Computed values

At the PET-MAD-S 1.6 (machine-learned potential) level, Zr₂Au₄Ag₃ in C2/m shows a formation enthalpy of -0.3 eV/atom.
At the r2SCAN level, TiPt₄Cu in F4̄3m (lattice fixed to that of TiCo₄Cu) shows a Poisson's ratio νH in the Hill approximation of 0.363, a longitudinal sound velocity vl (polycrystalline) of 7.239 km/s, a transverse wave speed cT in a polycrystalline solid of 3.357 km/s and a Debye temperature from elastic constants of 491.7 K.
At the rev-vdW-DF2 level, GeSiC in P3̄m1 shows a volume of 15 A^3/atom.
According to r2SCAN, Mg₂Ta₂O₇ in C2/m has a volume of 14 A^3/atom.
At the PBEsol level, Ga5PAs3Sb in Imm2 (remark: without LO-TO splitting) shows a maximum zone-center phonon frequency (no LO-TO splitting) of 339 cm⁻¹.
According to HSE06, Y₈C₂BiPb₃ in Amm2 (+0.8% equibiaxial strain in (001)) has a theoretical VBM–CBM gap of 0.0 eV.
According to PBEsol, YScSe in P4/nmm (lattice fixed to that of YScTe) has an electronic DOS in a window of about ±0.2 eV centered on the Fermi energy of 1.029 states/eV per atom, an arithmetic mean of the Voigt and Reuss shear moduli of 27.52 GPa, a VRH-averaged elastic modulus E of 66.89 GPa, an elastic stiffness coefficient c11 of 64.58 GPa, an elastic stiffness coefficient c12 of 35.58 GPa and an elastic stiffness coefficient c13 of 19.03 GPa.
According to GW (G0W0@r2SCAN), C8H6CrS4 in P-1 has a theoretical minimum direct band gap of 3.253 eV.
According to PBEsol, Li₃CrO₃H₃ in R3 has a static dielectric constant of 13.
At the HSE06 level, Y2IrPd3 in R-3m (remark: doubtful: it includes the strain energy of another functional's geometry) shows a formation enthalpy of -0.9 eV/atom.
According to HSE06, CdAsP in C2 (at 0.5 gigapascals) has an electronic DOS in a window of about ±0.2 eV centered on the Fermi energy of 0.236 states/eV per atom.
According to HSE06, WPtNi₂Al₄ in R3m (+2.25% [112̄0] uniaxial strain) has a theoretical VBM–CBM gap of 0.0 eV.
At the r2SCAN level, MgZn₄SSe₄ in R3m shows a unit-cell parameter a of 4.000 Å, a c lattice constant of 49.19 Å, a density of 4.633 g cm⁻³ and a mean nearest-neighbour distance of 2.428 Å.
At the vdW-DF2 level, TaMoW₂ in Fm3̄m shows a formation enthalpy of -0.1 eV/atom.
According to r2SCAN, Hf₄Zn₂Cd₅ in P2/m (lattice fixed to that of Hf₄Zn₂In₅) has a mean nearest-neighbour distance of 2.797 Å and a mean first-shell distance at the Cd site of 3.067 Å.
At the PBEsol level, ordered AlP₀.₅As₀.₅ in P3m1 shows a frequency of the lowest Γ-point optical mode (negative values denote imaginary frequencies) of 59.81 cm⁻¹.
According to HSE06, MgB2O4 in I4/m has a theoretical VBM–CBM gap of 6.6 eV.
At the PBEsol level, Rb₃Cl₂Br in P3̄m1 (lattice fixed to that of K₃Cl₂Br) shows a mean nearest-neighbour distance of 3.157 Å and a mean distance d_avg of the 6 nearest atoms from the Rb site of 3.175 Å.
According to PET-OMat-S+D3(BJ) (machine-learned potential), LiScSeTe in R3m has a volume of 28 A^3/atom.
At the r2SCAN level, Cu₂CdSnSeTe₃ in P1 shows a formation enthalpy of -0.3 eV/atom.
At the rev-vdW-DF2 level, tin(II) sulfide (SnS) in Imm2 (-1% [001] uniaxial strain) shows a volume of 24 A^3/atom. Experimentally, unstrained SnS (Pnma) has a volume of 24.19 Å³/atom (diffraction).
At the HSE06 level, B2 TiPd in Pm-3m shows an electronic DOS in a window of about ±0.2 eV centered on the Fermi energy of 0.918 states/eV per atom and an average electron speed at the Fermi level of 5.240 10⁵ m/s.
According to r2SCAN+D3(BJ), C₇H₉NO₂S in P1 (at 3 gigapascals) (remark: doubtful: the cell isn't fully relaxed) has a volume of 8 A^3/atom. As measured, C7H9NO2S (P1) at ambient pressure has a volume of 10.14 Å³/atom (295 K, diffraction).
At the LDA level, Ni3Ga in I4/mmm (remark: doubtful: it includes the strain energy of another functional's geometry) shows a formation enthalpy of -0.3 eV/atom.
At the HSE06 level, Sc₂CoRh₃Sn₂ in Fmmm shows a theoretical VBM–CBM gap of 0.0 eV.
At the AM05 level, TiBi₂Sb in Cmc2₁ shows a formation enthalpy of -0.1 eV/atom.
According to N12-SX, Pb₃SnMgTe₅ in R3m (-3% [112̄0] uniaxial strain) has a theoretical minimum direct band gap of 1.133 eV.
At the LAK level, ordered Hf₀.₂Ti₀.₈N in Immm (-0.5% [010] uniaxial strain) shows an electronic DOS in a window of about ±0.2 eV centered on the Fermi energy of 0.398 states/eV per atom.
At the TASK level, AgTlMnTe₂ in F222 shows a maximum atom-resolved spin moment of 4.471 Bohr magnetons.
At the r2SCAN level, CaMnSb₂ in P4/nmm (+3% biaxial (001) strain at constant perpendicular cell length) shows a mean nearest-neighbour distance of 3.020 Å, a minimum first-shell distance around Sb of 2.782 Å and a distance from Sb to its farthest first-shell neighbor of 3.356 Å.
At the MGGAC level, Sc₂HfTiRu₂Co₂ in P4mm (shear strain of +3.38% between the [001] and [110] directions) shows an electronic DOS in a window of about ±0.2 eV centered on the Fermi energy of 0.386 states/eV per atom, a spin polarisation of the electronic states near the Fermi level of 38.63 % and a maximum atom-resolved spin moment of 1.307 Bohr magnetons.
According to HSE06, YNiPb in P6₃/mmc has a bulk modulus K of 86 GPa.